Calculated properties

r2SCAN+rVV10 gives Hg2C2P3N (No. 4) an average volume per atom of 21.8 Å³/atom.
MACE-MPA-0 (machine-learned potential) gives rocksalt magnesium selenide (No. 225) an average volume per atom of 20.8 Å³/atom.
DFT-PBEsol gives MgVGe (P4/nmm) an average volume per atom of 16.4 Å³/atom.
PET-OMat-S (machine-learned potential) gives Al3AsSb2 (No. 44) an average volume per atom of 27.8 Å³/atom.
DFT-r2SCAN predicts that YSc2Al3N6 (No. 164) has an average volume per atom of 10.3 Å³/atom.
WC gives TiTa3 (No. 123) an average volume per atom of 17.4 Å³/atom.
rSCAN gives Ti2SiN (No. 160) an average volume per atom of 12.2 Å³/atom.
r2SCAN+SOC predicts that VWMo2Si8 (No. 123) has an average volume per atom of 13.2 Å³/atom.
DFT-PBEsol gives Co2NiZnN (No. 123) an average volume per atom of 10.0 Å³/atom.
DFT-PBEsol predicts that InGaB2N4 (No. 121) (at 3 GPa) has an average volume per atom of 9.0 Å³/atom.
MS1 gives Mg3ZrRh4 (No. 123) an average volume per atom of 15.4 Å³/atom.
MACE-MPA-0 (machine-learned potential) gives La2O2Te (P-3m1) an average volume per atom of 22.7 Å³/atom. Experiment gives La2O2Te (I4/mmm) a volume of 22.26 Å³/atom (diffraction).
DFT (LDA) gives TiFeCoGa (No. 216) an average volume per atom of 11.5 Å³/atom.
r2SCAN+SOC predicts that Pb2CdSn2S5 (R-3m) has an average volume per atom of 24.4 Å³/atom.
rVV10 gives AsFCl2 (No. 8) (at 1.5 GPa) an average volume per atom of 22.5 Å³/atom.
DFT-PBEsol predicts that Al5As2Sb3 (No. 160) has an average volume per atom of 26.6 Å³/atom.
WC gives CaHfNi2 (No. 123) an average volume per atom of 17.6 Å³/atom.
DFT-PBEsol gives InGa3Sb3As (Pmm2) (+1.5% uniaxial strain along [100]) an average volume per atom of 28.6 Å³/atom.
SevenNet-l3i5 (machine-learned potential) gives barium yttrium oxide (No. 227) an average volume per atom of 18.2 Å³/atom.
r2SCAN+D3(BJ)-ATM gives CaSnWO6 (No. 149) an average volume per atom of 13.2 Å³/atom.
PET-OMat-S (machine-learned potential) predicts that BaAu2Sb2 (No. 11) has an average volume per atom of 27.4 Å³/atom.
DFT-HSE06 gives Ca2CuAuZn4Sn2 (Amm2) an average volume per atom of 21.2 Å³/atom.
PET-OMAD-S (machine-learned potential) gives SrMg2PtGa (No. 107) an average volume per atom of 22.5 Å³/atom.
MACE-MPA-0 (machine-learned potential) predicts that K4AuHCl2 (No. 10) has an average volume per atom of 31.9 Å³/atom.
DFT (LDA) gives magnesium tin nitride (No. 156) an average volume per atom of 13.7 Å³/atom.
DFT (LDA) predicts that Sc4Ti2MgZnN2 (No. 139) has an average volume per atom of 15.5 Å³/atom.
DFT-r2SCAN predicts that ZnCdGa4O8 (No. 12) has an average volume per atom of 10.8 Å³/atom.
MACE-MPA-0+D3(BJ) (machine-learned potential) gives YGaSe3 (No. 156) an average volume per atom of 26.6 Å³/atom.
DFT-PBEsol predicts that SrAu2AlSn (No. 44) has an average volume per atom of 22.7 Å³/atom.
vdW-DF3-opt1 predicts that calcium dichloride (No. 166) has an average volume per atom of 26.6 Å³/atom. In experiments on CaCl2 (Pnnm), the volume is 28.09 Å³/atom (diffraction).
MS0 gives ScZr3Ga2 (No. 115) an average volume per atom of 20.5 Å³/atom.
SCAN gives Zr2PdSb3 (No. 115) (biaxially strained by -1.5% in the (001) plane) an average volume per atom of 21.8 Å³/atom.